Simulation summary

HSE06 hybrid DFT gives monoclinic Li6YLuSb4 [C2/m] a calculated lowest direct bandgap of 0.173 eV.
DD-RSH-CAM predicts that monoclinic Ba2MgCdZn2Se6 [C2/m] has a calculated lowest direct bandgap of 3.290 eV.
GFN1-xTB (tight binding) gives 3R-MoSe2 (+1.5% uniaxial strain along [11-20]) a calculated lowest direct bandgap of 1.146 eV. As measured, unstrained MoSe2 (P63/mmc) has a smallest direct gap of 1.42 eV (bulk).
SCAN+rVV10 gives SrZnO2 [R-3m] (at 3 GPa) a calculated lowest direct bandgap of 3.419 eV. In the lab, SrZnO2 (Pnma) shows a band gap of 3.95 eV (nanostructure, optical absorption edge).
HSE06 hybrid DFT gives rhombohedral BiZnAsO [R-3m] a calculated lowest direct bandgap of 1.435 eV and a reciprocal of the direction-averaged inverse hole effective mass of 0.678 mₑ.
HSE06 hybrid DFT gives rhombohedral Mg2SeTe [R-3m] a calculated lowest direct bandgap of 2.079 eV.
DFT-LDA gives rhombohedral Zr2PtNiGe2 [R3m] a calculated lowest direct bandgap of 1.199 eV.
HISS+SOC gives trigonal CsK2Cl3 [P-3m1] a calculated lowest direct bandgap of 6.877 eV.
DFT (PBEsol) gives rhombohedral MgSe [R3m] a calculated lowest direct bandgap of 2.522 eV. When MgSe (zincblende, F-43m) is measured, the band gap is 4.0 eV.
r2SCAN meta-GGA predicts that Cu2InScO4 [C2/m] has a calculated lowest direct bandgap of 1.588 eV.
DD-PBE0 predicts that trigonal CaMg5P4 [P-3m1] has a calculated lowest direct bandgap of 2.763 eV.
TASK predicts that rhombohedral FrKBr2 [R-3m] (on the lattice of FrKCl2) has a calculated lowest direct bandgap of 7.301 eV.
r2SCAN meta-GGA gives tetragonal Sr2IrH5 [I4mm] (+1.2% uniaxial strain along [001]) a calculated lowest direct bandgap of 0.833 eV.
HISS predicts that Ag4Cl3Br [I-42m] (-0.75% uniaxial strain along [001]) has a calculated lowest direct bandgap of 3.230 eV.
HSE06 hybrid DFT gives HfZrO4 [P-4m2] (+4.5% shear strain between [001] and [110]) a calculated lowest direct bandgap of 6.074 eV.
HSE06 hybrid DFT gives monoclinic BeCuGaSe3 [Cm] a calculated lowest direct bandgap of 1.790 eV.
HSE06 hybrid DFT gives trigonal Sr2MgTe3 [P-3m1] a calculated lowest direct bandgap of 2.817 eV.
AM05 predicts that rhombohedral Zn2Ga2O5 [R3m] (+3% biaxial strain in the (10-10) plane) has a calculated lowest direct bandgap of 1.019 eV.
DD-RSH-CAM gives tetragonal MgAs2 [I4122] (at 3 GPa) a calculated lowest direct bandgap of 1.463 eV.
HISS+SOC predicts that rhombohedral Sb2Te3 [R-3m] (remark: doubtful: the gap is so narrow that the bands may be crossed or inverted) has a calculated lowest direct bandgap of 0.015 eV.
DFT (PBEsol) predicts that tetragonal CsKHgO2 [I4mm] (on the lattice of CsRbHgO2) has a calculated lowest direct bandgap of 2.166 eV.
DD-RSH-CAM gives Mg2SnGeN4 [Pmn21] a calculated lowest direct bandgap of 3.327 eV.
r2SCAN+D3(BJ) predicts that Y2LuAlO6 [R-3] (on the lattice of La2LuAlO6) has a calculated lowest direct bandgap of 4.715 eV.
DFT (PBEsol) predicts that trigonal In5AlP3As3 [P3m1] has a calculated lowest direct bandgap of 0.308 eV.
TASK predicts that rhombohedral NaScS2 [R3m] has a calculated lowest direct bandgap of 3.319 eV.
SOGGA11 predicts that cubic AlNbO4 [F-43m] has a calculated lowest direct bandgap of 3.934 eV.
DFT-LDA predicts that trigonal CaMg2Bi2 [P-3m1] has a calculated lowest direct bandgap of 0.649 eV.
HSE06+D3 predicts that orthorhombic SO2 [Pmc21] has a calculated lowest direct bandgap of 6.345 eV.
r2SCAN+rVV10 gives orthorhombic Mg3V2O8 [Cmce] (+0.5% biaxial strain in the (100) plane) a calculated lowest direct bandgap of 3.728 eV. In experiments on unstrained Mg3V2O8 (Cmce), the optical gap is 3.85 eV (fundamental absorption boundary, optical absorption).
HSE06 hybrid DFT gives rhombohedral MgSc2O4 [R3m] a calculated lowest direct bandgap of 5.905 eV.
BEEF-vdW gives tetragonal CaSnS2 [P4/mmm] (remark: doubtful: the gap is so narrow that the bands may be crossed or inverted) a calculated lowest direct bandgap of 0.058 eV.
HSE06 hybrid DFT gives Ca2AuAs [Fm-3m] a calculated lowest direct bandgap of 0.406 eV.